DFT results

| compound | space group | case | lab value | functional | remark | result |
|---|---|---|---|---|---|---|
| GeHfO8Sn2 | Immm, orthorhombic | (001)-oriented surface, slab thickness = 10.0 Å | - | LAK | doubtful: it includes the strain energy of another functional's geometry | specific surface energy 1.4 J/m^2 |
| Ga2HfNb2 | P4/mbm, tetragonal | (100)-oriented surface, slab thickness = 7.0 Å | - | HISS | - | vacuum work function 4.1 eV |
| HgIn2S4 | Fd-3m, cubic | neutral point defect S_{Hg}, 28-atom host supercell | undoped HgIn2S4 (spinel, Fd-3m): band gap 2.0 eV | M05-2X | - | computed maximum gap around the Fermi energy 3.280 eV; computed HOMO-LUMO gap 3.280 eV |
| FeMn2O6Ta | R3, rhombohedral | point defect Ag_{Mn} (site 1 of 2), 1 out of 8 | - | r2SCAN+rVV10 | doubtful: it includes the strain energy of another functional's geometry | substitution energy E_sub 3.5 eV |
| Cu4GaTe5 | Cm, monoclinic | - | - | DFT-HSE06 | - | average DOS within approximately ±0.4 eV of the Fermi level 0.440 states/eV per atom |
| β-CN2Sr | R-3m, rhombohedral | point defect Ge_{N}, 1 out of 16 | - | DFT-HSE06 | doubtful: it includes the strain energy of another functional's geometry | substitution energy E_sub 5.2 eV |
| PdGaAl | I4mm | (100) surface, 5.0 Å film | - | r2SCAN+D3(BJ)-ATM | - | vacuum work function 4.7 eV |
| Sc2RhZn | P4/mmm | (110) surface, 6.8 Å film | - | DFT-PBEsol | - | specific surface energy 1.5 J/m^2 |
| YNi4Cu8 | C2/m | neutral Cu vacancy (10-fold site), 26-atom cell, from the pure elements | - | DFT-PBEsol | - | E_form 1.4 eV |
| GeSSe | - | point defect As_{Se} in a sheet, dopant: As, 8.33% | - | optB88-vdW | doubtful | vacuum work function 4.4 eV |
| Ba4SiGe3N8 | P-4 | - | - | DFT-HSE06 | - | mean atomic volume 15 Å^3/atom |
| AgTi2 | I4/mmm, tetragonal | (101)-oriented surface, slab thickness = 14.1 Å | - | DFT-PBEsol | - | vacuum work function 3.5 eV |
| Co4MnY | F-43m, cubic | point defect Re_{Mn}, 1 out of 4 | - | DFT-PBEsol | - | average DOS within approximately ±0.4 eV of the Fermi level 1.218 states/eV per atom; spin polarization ratio near the Fermi energy -43.84 %; maximum local spin moment 3.654 Bohr magnetons |
| Al2GaP3 | P63mc, hexagonal | neutral point defect V_{P} (next to 4 Al), 36-atom host supercell | - | CAM-B3LYP | - | computed maximum gap around the Fermi energy 1.566 eV; computed HOMO-LUMO gap 0.000 eV; total magnetic moment per cell 1 Bohr magnetons; maximum local spin moment 0.090 Bohr magnetons |
| Li2NiO2 | - | (0001) thin film, with a thickness of about 10 Å | - | DFT-r2SCAN | - | electron affinity 0.8 eV |
| AsScTe | P4/nmm, tetragonal | (100)-oriented surface, slab thickness = 9.7 Å | - | DFT-PBEsol | - | average DOS within approximately ±0.2 eV of the Fermi level 0.424 states/eV per atom |
| Y2Cu2O5 | C2/m | (010) surface, 7.8 Å film | - | r2SCAN+rVV10+SOC | - | electron affinity 4.3 eV |
| C4HfV3 | R-3m, rhombohedral | (11-20)-oriented surface, slab thickness = 6.0 Å | - | BLYP | - | vacuum work function 3.3 eV |
| ordered Ba0.5Ca0.5S | P63/mmc, hexagonal | (11-20)-oriented surface, slab thickness = 6.2 Å | - | r2SCAN+rVV10+SOC | - | specific surface energy 0.9 J/m^2 |
| GeIKO6 | P312, trigonal | (11-20)-oriented surface, slab thickness = 10.1 Å | - | DFT-r2SCAN | - | IP 7.0 eV |
| AlBaCu2 | R-3m, rhombohedral | - | - | DFT-PBEsol | - | mean atomic volume 22 Å^3/atom |
| BFeNi | Pnma, orthorhombic | point defect O_{B}, 1 out of 8 | - | DFT (LDA) | doubtful: it includes the strain energy of another functional's geometry | substitution energy E_sub 0.4 eV |
| AlScTiZr | P4/nmm, tetragonal | (100)-oriented surface, slab thickness = 6.2 Å | - | MS1 | - | average DOS within approximately ±0.2 eV of the Fermi level 1.434 states/eV per atom |
| Sc2MnS4 | Fd-3m | - | ordered moment 5.27 μB (cubic spinel, single crystal, for Mn, 1.38 K, single-crystal neutron diffraction refinement) | DFT-HSE06 | not the ground state | computed maximum gap around the Fermi energy 1.879 eV; computed HOMO-LUMO gap 1.879 eV; maximum local spin moment 4.460 Bohr magnetons |